TiMoGe4 in P6222 by DFT (r2SCAN) -> energy of formation -0.24 eV/atom
Ru2O5 in P42/mnm by DFT (r2SCAN) -> energy of formation -0.94 eV/atom
RbNa2Ba2H5Br2 in I4/mmm by r2SCAN+U ΔSCF, scaled to measurement -> estimated energy of Ce³⁺'s lowest 4f-5d absorption 3.24 eV
La2MgZrO6 in P21/c by DFT (r2SCAN) -> volume 13.3 Å³/atom
Cu7Se4 in P-43m by DFT (r2SCAN) -> volume 16.9 Å³/atom
CsLaIr4Ge4 in P4/nmm by DFT (PBEsol) -> volume 21.3 Å³/atom
CsYIr4Ge4 in P4/mmm by r2SCAN+rVV10 -> density 10.17 g/cm³, energy above competing phases 27 meV/atom, cohesive energy 5.74 eV/atom, states at Fermi level 0.38 per eV per atom
(051) CuBeAlSiPN5 surface in C2221 by DFT (r2SCAN) -> surface energy 2.27 J/m2
CuAu3 in I-43m by DFT (r2SCAN) -> energy of formation 0.00 eV/atom; vs expt.: CuAu3 (phase not stated): formation enthalpy -16.1 kJ/mol (298 K)
DyYGaAlO6 in P-1 by DFT (r2SCAN) -> volume 10.6 Å³/atom
Cd30SnSe21S11 in Cm by DFT (r2SCAN) -> shear modulus 15 GPa, Young's modulus 42 GPa
BaSe in P63/mmc by hybrid DFT (HSE06) -> computed band gap 3.02 eV; vs expt.: BaSe (Fm-3m): band gap 3.58 eV
Bi2Zn13SnO8F24 in P2/m by DFT (r2SCAN) -> electronic permittivity by r2SCAN 3.88
(11-1) Cu2O surface in C2/m by r2SCAN+U+rVV10 (remark: may be polar) -> surface energy 1.12 J/m2
Pb2Zr11N10 in R-3m by DFT (r2SCAN) -> density 7.98 g/cm³, energy above competing phases 30 meV/atom, cohesive energy 6.75 eV/atom, states at Fermi level 0.24 per eV per atom
NaYPt6Ag2B2 in P6/mmm by DFT (r2SCAN) -> computed band gap 0.00 eV
Y3Si6N11 in P4bm by DFT (r2SCAN) -> energy of formation -1.53 eV/atom
(011) TlBi11O6F24 surface in P1 by r2SCAN+rVV10 -> surface energy 0.50 J/m2
NASICON-type NaMo2(PO4)3 by r2SCAN+rVV10 -> largest atomic moment 1.04 μB, magnetisation 0.00 T
Ho2Te4O11 in C2/c by hybrid DFT (HSE06) (remark: 4f levels left out) -> computed least direct gap 4.72 eV
InSiS3 in P-31m, (0001) surface by band alignment in G0W0 (on r2SCAN's bands) -> ionisation energy by G0W0 7.21 eV, electron affinity by G0W0 at the most stable face 4.92 eV
Mg13Al2O16 in R-3m by DFT (r2SCAN) -> shear modulus 123 GPa, Young's modulus 296 GPa
Mn4Pd9In3 in I4/mmm by DFT (r2SCAN) -> bulk modulus 143 GPa
Al(SO4)F in P-1, V(O)^{0} center by DFT (r2SCAN) -> change of the net moment by a vacancy 0.00 μB